{"compound": "Mo2W2Se7S", "space_group": "Cm", "system": "-1% uniaxial strain along [001]", "method": "rVV10", "remark": "without LO-TO splitting", "highest phonon wavenumber at q = 0 (without LO–TO splitting) [cm-1]": 386}
{"compound": "Cs3RbAs4H4", "space_group": "P1", "system": "P = 2 GPa", "method": "MACE-MPA-0+D3(BJ) (machine-learned potential)", "remark": "without LO-TO splitting", "highest phonon wavenumber at q = 0 (without LO–TO splitting) [cm-1]": 1763}
{"compound": "Be2SnGeBi2As2", "space_group": "C2", "method": "DFT-PBEsol", "remark": "without LO-TO splitting", "highest phonon wavenumber at q = 0 (without LO–TO splitting) [cm-1]": 492}
{"compound": "YMnAl2", "space_group": "Cmcm", "method": "DFT-r2SCAN", "remark": "without LO-TO splitting", "highest phonon wavenumber at q = 0 (without LO–TO splitting) [cm-1]": 360}
{"compound": "orthorhombic PbCl2", "system": "P = 4 GPa", "method": "DFT-r2SCAN", "remark": "without LO-TO splitting", "highest phonon wavenumber at q = 0 (without LO–TO splitting) [cm-1]": 242}
{"compound": "SrC6", "space_group": "R-3m", "method": "HSEsol", "remark": "without LO-TO splitting", "highest phonon wavenumber at q = 0 (without LO–TO splitting) [cm-1]": 1485, "expt.": "SrC6 (stage-1 graphite intercalation compound, P63/mmc): highest zone-centre phonon 1510 cm⁻¹ (300 K, micro-Raman)"}
{"compound": "Rb2NaAuO", "space_group": "P4/mmm", "method": "PBEsol+D3", "remark": "without LO-TO splitting", "highest phonon wavenumber at q = 0 (without LO–TO splitting) [cm-1]": 447}
{"compound": "ordered ZnS0.75Se0.25", "space_group": "Pmn21", "method": "PET-OMat-S (machine-learned potential)", "remark": "without LO-TO splitting", "highest phonon wavenumber at q = 0 (without LO–TO splitting) [cm-1]": 313}